Simulation summary

Calculations on empressite (AgTe) with MS2 yield a heat of formation of 0.0 eV atom⁻¹. Calculations on KOs2O6 in Fd-3m, #227 with B3LYP yield a heat of formation of -1.3 eV atom⁻¹. With rev-vdW-DF2, we obtain for SbF3 in Ama2 a heat of formation of -2.4 eV atom⁻¹. As measured, SbF3 (Ama2) has a formation enthalpy of -916 kJ/mol (298 K). With r²SCAN+U, we obtain for FeAl2O4 in Fd-3m a heat of formation of -2.9 eV atom⁻¹. In the lab, it shows a formation enthalpy of -1995.3 kJ/mol (298 K). Calculations on olivine Tm2ZnS4 with rev-vdW-DF2 yield a heat of formation of -1.8 eV atom⁻¹. With MS2, we obtain for cubic Laves phase LaIr2 a heat of formation of -0.7 eV atom⁻¹. Calculations on orthorhombic LuFeO3 in Pnma with r²SCAN0 yield a heat of formation of -3.0 eV atom⁻¹. Calculations on rutile titanium(IV) oxide with PBE yield a heat of formation of -3.0 eV atom⁻¹. Measurements on it find a formation enthalpy of -944 kJ/mol (rutile, 298 K). Calculations on cubic perovskite potassium metatantalate with vdW-DF3-opt2 yield a heat of formation of -2.9 eV atom⁻¹. Experimentally, KTaO3 (Pm-3m) has a formation enthalpy of -1408 kJ/mol (perovskite, powder, calorimetry). With MS2, we obtain for AlN in F-43m a heat of formation of -1.5 eV atom⁻¹. Measurements on AlN (P63mc) find a formation enthalpy of -318 kJ/mol (298.15 K). With RPA, we obtain for half-Heusler TiCoSn (geometry optimized with r2SCAN) (remark: from hcp Ti, ferromagnetic hcp Co and white Sn) a heat of formation of -0.3 eV atom⁻¹. With PBE, we obtain for C15 NbCr2 in Fd-3m a heat of formation of 0.0 eV atom⁻¹. Experiment gives NbCr2 (Fd-3m) a formation enthalpy of -20.9 kJ/mol.